First-principles data

Ag1 Al1 Ru1 Ti1 (F-43m, no. 216)
functional: GGA-PBE
volume: 15.3 Å³/atom

pyrite-type RuS2 (Pa-3), -4.5% uniaxial strain along [111]
functional: HSE06@PBE
calculated smallest direct gap: 2.006 eV
measured: unstrained RuS2 (Pa-3): smallest direct gap = 1.85 eV

fcc Fe
functional: MACE-MPA-0 (machine-learned potential)
remark: not the ground state
shear modulus (Hill average): 75.58 GPa
Young's modulus (Hill average): 162.2 GPa
elastic constant C11: 113.7 GPa
elastic constant C12: 38.24 GPa
elastic constant C44: 120.0 GPa
measured: Young's modulus = 120 GPa (austenite (fcc), 1185 K, dynamic technique), C11 = 154 GPa (fcc, 1428 K), C12 = 122 GPa (fcc, 1428 K), C44 = 77 GPa (γ (fcc), single crystal, 1428 K, adiabatic, approximate); Fe (bcc, Im-3m): shear modulus = 81.6 GPa

2H-WSe2, -4.5% (0001) biaxial strain
functional: PBE+D3(BJ)
lattice constant a: 3.133 Å
lattice constant c: 13.03 Å
density: 10.25 g/cm³
mean distance to the nearest neighbour: 2.513 Å
shortest distance from Se to its first shell of neighbours: 2.513 Å
longest distance from Se to its first shell of neighbours: 2.513 Å
measured: unstrained WSe2 (2H, P63/mmc): a = 3.286 Å; unstrained WSe2 (hexagonal, P63/mmc): density = 9.2 g/cm³ (298 K)

ordered Co2Ge0.5Si0.5 (P-6m2, no. 187)
functional: r2SCAN+rVV10
density of states within about 0.2 eV of the Fermi level: 0.847 states/eV per atom

Ag5 Ni1 Sn2 (Pm, no. 6), +0.5% (100) biaxial strain
functional: GGA-PBEsol
density of states within about 0.2 eV of the Fermi level: 0.381 states/eV per atom
energy relative to the unstrained cell: 0.325 meV/atom
mean in-plane stress, positive in tension: 0.624 GPa

ordered Hf0.5Zr0.5O2 (Pc, no. 7)
functional: LDA
shortest distance from O to its first shell of neighbours: 2.028 Å
longest distance from O to its first shell of neighbours: 2.218 Å

ordered In0.25Ga0.75S (P3m1, no. 156), +3% strain along the [1-100] axis, no transverse cell relaxation
functional: HSE06@PBE
calculated band gap: 1.71 eV

Nb6CrAs4 (C2/m)
functional: GGA-PBE
volume: 17.1 Å³/atom

Rb2AgInCl6 double perovskite
functional: GGA-PBEsol
density: 3.681 g/cm³
mean distance to the nearest neighbour: 2.756 Å
lattice constant a: 10.30 Å
mean distance from the Rb site to its 12 nearest neighbours: 3.644 Å

ordered Hf0.4Zr0.6N (C2/m, no. 12), shear strain of +3% between the [001] and [010] directions
functional: GGA-PBEsol
density of states within about 0.2 eV of the Fermi level: 0.320 states/eV per atom
energy relative to the unstrained cell: 6.680 meV/atom
shear stress: 6.156 GPa

ordered Sn0.25Si0.75C (P-43m, no. 215), +1% strain along the [111] axis, no transverse cell relaxation
functional: PET-MAD-S 1.6 (machine-learned potential)
lowest optical phonon at the zone centre (negative if imaginary): 231.7 cm⁻¹

ordered ZnTe0.25Se0.75 (P-43m, no. 215), at a pressure of 2 GPa
functional: r2SCAN+D3(BJ)
hole mass (harmonic mean over directions): 0.266 m_e

Cd1 O3 Sn1 (Cm, no. 8), +1% (100) biaxial strain
functional: MACE-MPA-0 (machine-learned potential)
energy relative to the unstrained cell: 2.418 meV/atom
mean in-plane stress, positive in tension: 2.894 GPa

seifertite (SiO2)
functional: GGA-PBEsol
volume: 7.7 Å³/atom
measured: SiO2 (P3221): volume = 12.56 Å³/atom (diffraction)

Ge1 Mg2 O6 Ti1 (R3, no. 146)
functional: MACE-MPA-0+D3(BJ) (machine-learned potential)
volume: 10.1 Å³/atom

C1 Hf1 N4 Ti4 (R3m, no. 160), -1.5% (0001) biaxial strain
functional: LDA
strain normal to the (0001) plane: 1.113 %

HfZr3O8 (Pmm2), -0.8% uniaxial strain along [010]
functional: GGA-PBEsol
remark: doubtful
hole mass (harmonic mean over directions): 1.186 m_e

cubic perovskite CsMgF3
functional: PET-OMat-S+D3(BJ) (machine-learned potential)
volume: 15.0 Å³/atom

CuIn (R-3m)
functional: LDA
remark: doubtful
mean Fermi velocity: 11.21 10⁵ m/s

lanarkite (Pb2SO5), -3% strain along the [010] axis, no transverse cell relaxation
functional: MACE-MPA-0 (machine-learned potential)
energy relative to the unstrained cell: 3.159 meV/atom
uniaxial stress, positive in tension: -2.075 GPa

Ge1 O6 Si2 (C222, no. 21), -1.5% (001) biaxial strain
functional: GGA-PBEsol
remark: doubtful: the differences between the cells may be largely numerical noise or rounding
mean electron effective mass: 0.54 m_e

Li2ZrF6 (P-31m), -1% biaxial strain in the (0001) plane
functional: GGA-PBEsol
remark: doubtful
hole mass (harmonic mean over directions): 3.940 m_e

Cd1 O3 V1 (Cmcm, no. 63), unrelaxed symmetry: Cmcm
functional: r²SCAN
net magnetic moment: 0.20 μB/atom
measured: Cd1 O3 V1 (Pnma): net moment = 0.2 μB/atom (roughly, at 2 K, by SQUID magnetometry, on a polycrystal)

Hf1 S2, two-dimensional (2D) nanosheet, +2% uniaxial strain along the shortest lattice vector
functional: HSEsol
calculated smallest direct gap: 2.781 eV

rutile TiO2 (P42/mnm), -0.8% uniaxial strain along [001]
functional: r²SCAN
lowest optical phonon at the zone centre (negative if imaginary): 88.86 cm⁻¹
mean electronic relative permittivity: 6.953
long-wavelength refractive index (mean over directions): 2.637
measured: unstrained TiO2 (rutile, P42/mnm): electronic permittivity = 7.3 (square of refractive index), refractive index = 2.62 (smaller of the two principal indices)

wurtzite AlP, -1% (0001) biaxial strain
functional: GGA-PBEsol
volume: 20.1 Å³/atom

Mg2 O1 S1 (P4/mmm, no. 123)
functional: SevenNet-0 (machine-learned potential)
volume: 14.2 Å³/atom

O6 Sn1 Sr2 Ti1 (P4/mmm, no. 123), at a pressure of 4 GPa
functional: GGA-PBEsol
remark: doubtful
hole mass (harmonic mean over directions): 1.060 m_e

O2 Sn1 Zn1 (P4mm, no. 99)
functional: rev-vdW-DF2
remark: doubtful
hole mass (harmonic mean over directions): 1.013 m_e

Li8 O6 V1 (R-3, no. 148)
functional: LDA
volume: 7.8 Å³/atom

Mo4SSeTe6 (P3m1), +0.8% biaxial strain in the (0001) plane
functional: r2SCAN+rVV10
strain normal to the (0001) plane: -0.413 %